compound; symmetry; case; theory; remark; result; observed
Na3Sn5; No. 139; -; r²SCAN; -; net magnetization 0.00 Bohr magnetons per atom; -
Ca2Si3Zn; No. 69; -; r²SCAN, from the Fermi surface; -; ⟨ħω_p⟩ 3.62 eV; -
Lu4Ni2C5; Pmm2; (111) surface, no spin; r²SCAN; -; surface energy γ 1.54 J m-2; -
AsHfV; No. 62; -; r²SCAN; the magnetic order is undecided; "largest atomic magnetic moment 0.70 μB; volume magnetization μ0M 0.00 T; unsigned degree of spin polarisation at EF 0.00 %; energy advantage of parallel spin alignment over the best alternative arrangement -2 meV per magnetic atom"; -
FMoO4Tm; No. 14; (100) facet; r²SCAN+rVV10; -; surface energy γ 0.76 J m-2; -
Pr5Si4; No. 92; -; r²SCAN; -; V/N 27.1 Å³/atom; volume 25.97 Å³/atom (diffraction)
Ga2Mg2Te5; No. 164; start: HSE06; G₀W₀@HSE06; -; "minimum direct G0W0 band gap (HSE06 starting point) 1.16 eV; difference between the lowest direct and fundamental band gaps (E_dir − Eg) from G₀W₀ on top of HSE06 0.00 eV"; -
Sb3Sc4Te; No. 65; -; r²SCAN; -; "G 43 GPa; Young's modulus (Y) 107 GPa"; -